monoclinic Ba3Ca2As4 (C2/m) by SOGGA11-X => calculated band gap Eg 1.94 eV
orthorhombic SrNiRuSi2 (F222) by vdW-DF-cx => density of states within about 0.4 eV of the Fermi energy 0.442 states/eV per atom
trigonal HfTiN2 (P-3m1) by SevenNet-0 (machine-learned potential) => elastic tensor component C44 114.9 GPa, Poisson's ratio (Hill) 0.314, aggregate compressional wave velocity VP 6.658 km s⁻¹, speed of sound (shear waves, polycrystal) 3.466 km s⁻¹, Debye temperature (elastic) 523.8 K
B3 strontium telluride by r2SCANh => calculated band gap Eg 3.70 eV; vs expt.: SrTe (Fm-3m): smallest direct gap 3.6 eV (optical spectroscopy)
orthorhombic K2PtS2 (Immm) by HSE12s+SOC => volume 24.3 Å³ per atom; vs expt.: volume 23.82 Å³/atom (diffraction)
tetragonal Cs2ThCl5I (I4mm) by AK13 => relative permittivity εr (electronic contribution, averaged over directions) 2.466, long-wavelength index of refraction (isotropic average) 1.571, birefringence (ne − no) 0.028
rhombohedral CdAl4P4Te (R3m), -2% uniaxial strain along [11-20] by GGA-PBEsol => total energy per atom referenced to zero strain 2.937 meV/atom, tension-positive uniaxial stress -2.062 GPa
CH2ClF (P21), at 4 GPa by LDA => calculated Eg (direct) 6.117 eV
TaNbCo6Al4 (I4/mmm), -2.25% biaxial strain in the (001) plane, other dimensions held by MACE-MPA-0 (machine-learned potential) => total energy per atom referenced to zero strain 17.54 meV/atom, mean biaxial stress (tension positive) -10.53 GPa
orthorhombic Li2CdGeSe2Te2 (Fmm2) by GGA-PBEsol => min. optical phonon freq. at Γ (imag. as negative) 37.58 cm⁻¹
tetragonal Pd2CuIn (P4/mmm) by HSE (remark: doubtful: it includes the strain energy of another functional's geometry) => ΔHf -0.57 eV atom⁻¹
orthorhombic indium monoselenide (InSe) (Pnnm) by SG4 (remark: doubtful: it relaxed to a cell whose proportions differ from the given one's by over 8%) => volume 24.9 Å³ per atom
tetragonal Cd2Cu (I4/mmm) by r²SCAN => min. optical phonon freq. at Γ (imag. as negative) 81.30 cm⁻¹
rhombohedral MgHg6Te7 (R3m), +1.6% uniaxial strain along [0001] by GGA-PBEsol (remark: without LO-TO splitting) => ω_max(Γ) 249 cm⁻¹
orthorhombic mercuric fluoride (HgF2) (Pnma), +1% uniaxial strain along [100] by r²SCAN => total energy per atom referenced to zero strain 0.268 meV/atom, tension-positive uniaxial stress 0.656 GPa
monoclinic YK2BiSeS3 (Pm), on the lattice of YTl2BiSeS3 by M11 => calculated Eg (direct) 7.311 eV
defect chalcopyrite zinc gallium telluride by PET-OMat-S (machine-learned potential) => mean phonon thermal conductivity κph at a temperature of 300 K 4.077 W m-1 K-1, κL perpendicular to c at 300 K 3.904 W m-1 K-1, c-axis lattice thermal conductivity at 300 K 4.425 W m-1 K-1, isotropic average of the lattice thermal conductivity tensor at 300 K in the absence of isotopic disorder 4.166 W m-1 K-1
2H-niobium diselenide (P6_3/mmc), +4.5% biaxial strain in the (0001) plane by HSE06+D3(BJ) (remark: without LO-TO splitting) => ω_max(Γ) 286 cm⁻¹
rhombohedral zirconium disulfide (ZrS2) (R-3m), -2% biaxial strain in the (0001) plane by v2-sregTM => calculated band gap Eg 0.88 eV; vs expt.: ZrS2 (P-3m1): band gap 1.68 eV (n-type)
orthorhombic Co9CuPd2 (Immm) by GGA-PBEsol => energy of mixing ΔE_mix (reference states: Co3Pd and Co3Cu, both in space group I4/mmm) 1.316 meV/atom, Poisson's ratio (Hill) 0.305, aggregate compressional wave velocity VP 5.994 km s⁻¹, speed of sound (shear waves, polycrystal) 3.175 km s⁻¹, Debye temperature (elastic) 471.1 K
cubic tungsten triselenide (WSe3) (Im-3), -2% biaxial strain in the (001) plane by HISS => total energy per atom referenced to zero strain -6.734 meV/atom, mean biaxial stress (tension positive) -2.088 GPa
orthorhombic tridymite (silica) (C222_1) by DD-RSH-CAM => calculated band gap Eg 10.99 eV; vs expt.: SiO2 (phase not stated): band gap 8.95 eV
rhombohedral MgHg4SeTe4 (R3m) by GGA-PBEsol => min. optical phonon freq. at Γ (imag. as negative) 16.47 cm⁻¹
Ba3S2Se (P-3m1) by LDA => volume 32.2 Å³ per atom